DFT results

| crystal | symmetry | system | functional | remark | result | lab value |
|---|---|---|---|---|---|---|
| wurtzite beryllium sulphide | - | - | TASK | - | calculated electronic band gap 4.88 eV | BeS (F-43m): band gap = 5.5 eV |
| Sr<sub>2</sub>PtCu | R3m | - | LDA | - | heat of formation -0.46 eV/atom | - |
| tantalum(V) oxide | C2/m | - | HLE17 | doubtful: a label or description may not fit the structure that was computed | calculated E<sub>g</sub> (direct) 3.355 eV | Ta2O5 (Amm2): band gap = 4.0 eV (powder, diffuse reflectance) |
| Ca<sub>2</sub>Cd<sub>2</sub>SiGe | Imma | - | HISS+SOC | - | mixing energy relative to CaCdGe and CaCdSi in the P4/nmm structure 0.247 meV/atom | - |
| TaHfMoP3 | R3 | - | PBEsol | - | lowest Γ-point phonon frequency excluding acoustic modes (imaginary reported as negative) 142.9 cm-1 | - |
| CaBi<sub>2</sub>SnO<sub>6</sub> | R3 | +1% uniaxial strain along [11-20] | r2SCAN | - | lattice parameter c 14.87 angstrom; ρ 7.443 g cm⁻³; mean nearest-neighbour (NN) spacing 2.115 angstrom; d<sub>min</sub>(Bi–first shell) 2.169 angstrom; longest Bi–X distance (X = first-shell neighbor) 2.816 angstrom; average lateral strain 0.152 % | - |
| BaAgZn<sub>2</sub>Ga | Imm2 | - | MACE-MPA-0 (machine-learned potential) | - | lowest Γ-point phonon frequency excluding acoustic modes (imaginary reported as negative) 41.65 cm-1 | - |
| CsNaSe | P4/nmm | - | GAM | - | heat of formation -0.92 eV/atom | - |
| 2H-YCuO<sub>2</sub> | - | +2.4% shear strain between [11-20] and [1-100] | r2SCAN | without LO-TO splitting | maximum zone-center phonon frequency (no LO-TO splitting) 734 cm-1 | - |
| Sc<sub>3</sub>NiCu<sub>2</sub> | Cmmm | -1.5% biaxial strain in the (001) plane | HSE06 | doubtful | E<sub>strained</sub> − E<sub>unstrained</sub> 4.052 meV/atom | - |
| NaBaIrH<sub>6</sub> | F-43m | - | revTPSS | - | heat of formation -0.47 eV/atom | - |
| dicalcium stannate | Pbam | +3% biaxial strain in the (001) plane, other dimensions held | HISS | - | calculated electronic band gap 5.29 eV | unstrained Ca2SnO4 (Pbam): band gap = 5.05 eV |